Calculated properties

VZr₈ in I4/mmm, -1.5% isotropic strain within the (001) plane | DFT (r2SCAN) | density of states within about 0.2 eV of the Fermi level: 1.628 states/eV per atom | mean in-plane stress, positive in tension: -1.071 GPa
WBa₂O₅ in Pnma | DFT (r2SCAN) | volume: 15 Å³/atom
ordered NaBr₀.₅I₀.₅ in R3̄m | HSEsol | calculated band gap: 4.3 eV
GaScO₃ in P6₃/mmc, fixed ScInO₃ cell | DFT (PBEsol) (remark: without LO-TO splitting) | highest zone-center phonon frequency: 587 cm-1
W₂NbSe₆ in Cm | hybrid DFT (HSE06) | calculated band gap: 0.0 eV
SnCuPd₂ in P4/mmm, P = 2 GPa | SevenNet-l3i5 (machine-learned potential) | lowest optical phonon at the zone centre (negative if imaginary): 77.93 cm⁻¹
Ga₅In₂P₆Sb in R3m, +2.25% isotropic strain within the (0001) plane | hybrid DFT (HSE06) | calculated band gap: 0.7 eV
GaBrI2 in P-1, at 4 GPa | GLLB-SC | calculated smallest direct gap: 2.769 eV
CaAl2Te4 in I422 | DFT-LDA (remark: doubtful: it includes the strain energy of another functional's geometry) | formation energy: -0.7 eV/atom
In₂AlCu₃Pt₆ in C2/m | PET-OMat-S (machine-learned potential) (remark: without LO-TO splitting) | highest zone-center phonon frequency: 278 cm-1
La3Te4 in I-43d, +2% uniaxial strain along [110] | r2SCAN+D4+SOC | density of states within about 0.4 eV of the Fermi level: 0.792 states/eV per atom
Nb2VS4Te2 in P3m1 | optPBE-vdW | net magnetic moment: 0.1 μB/atom
Au₂Ba in P6/mmm | DFT (PBEsol) | volume: 27 Å³/atom; vs measured: volume = 27.44 Å³/atom (diffraction)
Ta2GaC MAX phase in P63/mmc, +1% biaxial strain in the (0001) plane | DFT (r2SCAN) | volume: 14 Å³/atom
W₂ZnLa₂Ba₂O₁₂ in R3̄ | CHGNet 0.3.0 (machine-learned potential) | elastic constant C44: 31.94 GPa | Poisson's ratio (Hill average): 0.326 | longitudinal speed of sound in a polycrystal: 4.254 km/s | transverse speed of sound in a polycrystal: 2.162 km/s | elastic Debye temperature: 298.1 K
C₅H₈O₃S₂ in P2₁/c | rVV10 (remark: doubtful) | hole mass (harmonic mean over directions): 3.808 m_e
CuSn2Sb3 in Cm | DFT (PBEsol) | density: 5.944 g/cm³ | mean distance to the nearest neighbour: 2.653 Å | lattice constant a: 7.699 Å | lattice constant b: 13.35 Å | lattice constant c: 7.691 Å | β of the conventional cell: 109.6 °
ZnBi2 in P6/mmm | DFT (PBEsol) | volume: 28 Å³/atom
Ir₄Nb₃HfCa₂ in C222 | vdW-DF-cx | density of states within about 0.2 eV of the Fermi level: 0.395 states/eV per atom
LuLaO₃ in P3m1, +0.8% isotropic strain within the (112̄0) plane | DFT (r2SCAN) | hole mass (harmonic mean over directions): 1.230 m_e
VNiSi in Pnma | hybrid DFT (HSE06) | volume: 12 Å³/atom
AlRh₂YGe in P4/nmm | DFT (PBEsol) | volume: 17 Å³/atom
YOI in P4/nmm | rVV10 | volume: 24 Å³/atom
K4Na2SbBi in P-6m2 | PET-MAD-S 1.6 (machine-learned potential) | lowest optical phonon at the zone centre (negative if imaginary): 38.38 cm⁻¹